Simulation summary

- triclinic In5SnSb3Te (space group No. 1): r2SCAN+rVV10 magnetic moment 0.0 μ_B/atom
- Er3Pd2Al3Si (space group P-62m): GGA-PBE (remark: 4f moments left out) magnetic moment 0.0 μ_B/atom
- tetragonal ThOs2Be2 (space group No. 139): GGA-PBEsol magnetic moment 0.0 μ_B/atom
- trigonal CsBe2F5 (space group No. 150): HSE magnetic moment 0.0 μ_B/atom
- triclinic FeCrVO7 (space group No. 1): r2SCAN+U magnetic moment 0.0 μ_B/atom
- orthorhombic CeBe2C2 (space group No. 70): GGA-PBE magnetic moment 0.0 μ_B/atom
- orthorhombic Cs2NaI3 (space group No. 62): HSEsol magnetic moment 0.0 μ_B/atom
- monoclinic silver bismuth ditelluride (space group No. 10): r2SCAN+rVV10 magnetic moment 0.0 μ_B/atom
- monoclinic LiFeSi (space group No. 11): r²SCAN magnetic moment 0.0 μ_B/atom
- tetragonal tribarium silicate (space group No. 140): GGA-PBE magnetic moment 0.0 μ_B/atom
- monoclinic BaCuB2O5 (space group No. 5): r²SCAN (remark: the magnetic order is undecided) magnetic moment 0.1 μ_B/atom
- BeB2O4 (space group P-1): HSE magnetic moment 0.0 μ_B/atom
- rhombohedral PbEu2I6 (space group No. 166): r2SCAN+rVV10 (remark: the magnetic order is undecided) magnetic moment 1.6 μ_B/atom
- orthorhombic CdVO3 (space group No. 62): r2SCAN+rVV10 (remark: the magnetic order is undecided) magnetic moment 0.2 μ_B/atom [measured: net moment = 0.2 μB/atom (roughly, at 2 K, by SQUID magnetometry, on a polycrystal)]
- hexagonal LiTaO2 (space group No. 194): r2SCANh magnetic moment 0.0 μ_B/atom
- orthorhombic AcAuAl (space group No. 44): r²SCAN magnetic moment 0.0 μ_B/atom
- tetragonal yttrium oxytungstate (space group No. 121): GGA-PBE magnetic moment 0.0 μ_B/atom
- rhombohedral K3Au3PbPo (space group No. 160): r2SCAN+rVV10 magnetic moment 0.0 μ_B/atom
- cubic CsRb3F3 (space group No. 221): r²SCAN magnetic moment 0.1 μ_B/atom
- cotunnite-type barium dibromide: r2SCAN+rVV10 magnetic moment 0.0 μ_B/atom
- tetragonal lutetium digermanate (space group No. 92): r²SCAN magnetic moment 0.0 μ_B/atom
- tetragonal zirconium silicon telluride (space group No. 129): HSE06+D3 magnetic moment 0.0 μ_B/atom
- orthorhombic KLaTa2O7 (space group No. 38): r²SCAN magnetic moment 0.0 μ_B/atom
- orthorhombic BaAuSeF (space group No. 67): HSE magnetic moment 0.0 μ_B/atom